[DFT (r2SCAN)] orthorhombic FePt2Zn [Pmmm, #47], spin-parallel state: volume per atom = 14.1 Å³ per atom
[DD-r²SCANH] trigonal CsCaSbCl6 [P312, #149], (0001) biaxial strain, ε = -0.5%: calculated E_g = 5.99 eV
[MACE-MPA-0 (machine-learned potential)] trigonal Ba3La6Fe2Co [P-31m, #162]: ΔE_f = 0.07 eV per atom
[LAK] tetragonal AlTa4W5 [P4/mmm, #123] (remark: doubtful: it includes the strain energy of another functional's geometry): ΔE_f = -0.02 eV per atom
[TPSS] SbO2 [I41/amd]: calculated E_g = 0.00 eV; vs lab value: SbO2 (Pna21): band gap 3.26 eV (powder, UV-vis absorption at room temperature)
[SG4] trigonal Cs2CeCl6 [P-3m1, #164]: volume per atom = 33.2 Å³ per atom; vs lab value: volume 32.48 Å³/atom (diffraction)
[DFT (r2SCAN)] Pd8Sn3Pb [Pm], -3% uniaxial strain along [100], other dimensions held: average nearest-neighbor distance = 2.692 Å, shortest bond length from Pd to its first coordination sphere = 2.663 Å, first-shell Pd bond distance (max.) = 3.237 Å
[SCAN+rVV10] monoclinic XeC2O4F2 [C2/m, #12], under 6 GPa (remark: doubtful): directionally averaged hole effective mass (harmonic mean) = 2.664 m0
[WC] Co5Al4Ge [P4/mmm]: total magnetic moment per atom = 0.13 μB/atom
[rev-vdW-DF2] trigonal VSn2PtS8 [P-3m1, #164], nonmagnetic calculation: ΔE with respect to the FM-initialized state = 155.8 meV per V atom
[HSE12s] hexagonal ScAuAl [P-62m, #189]: near-Fermi-level density of states (DOS, window half-width ≈ 0.2 eV) = 0.226 states/eV per atom
[DFT (PBEsol)] rhombohedral Fe6NO [R-3, #148]: near-Fermi-level density of states (DOS, window half-width ≈ 0.2 eV) = 0.968 states/eV per atom, degree of spin polarisation around E_F = -33.13 %, G_VRH = 88.18 GPa, E_VRH = 227.4 GPa, elastic constant C11 = 300.4 GPa, elastic constant C12 = 131.0 GPa
[DFT (r2SCAN)] NaAlSi [P4/nmm]: volume per atom = 20.7 Å³ per atom; vs lab value: volume 21.03 Å³/atom (diffraction)
[MACE-MPA-0 (machine-learned potential)] tetragonal FePt6Ni [P4/mmm, #123], (001) biaxial strain, ε = +1.5%: strain energy = 5.305 meV atom⁻¹, average in-plane stress (tensile positive) = 3.663 GPa
[PET-OMAD-S (machine-learned potential)] orthorhombic LaSO [Cmce, #64], (010) biaxial strain, ε = -3.6%: volume per atom = 18.5 Å³ per atom; vs lab value: unstrained LaSO (Cmce): volume 19.43 Å³/atom (diffraction)
[DFT (r2SCAN)] tetragonal TaRu [P4/mmm, #123], (100) biaxial strain, ε = -0.5%: near-Fermi-level density of states (DOS, window half-width ≈ 0.2 eV) = 0.926 states/eV per atom, average electron speed at the Fermi level = 5.077 10⁵ m/s, strain energy = 1.070 meV atom⁻¹, average in-plane stress (tensile positive) = -2.029 GPa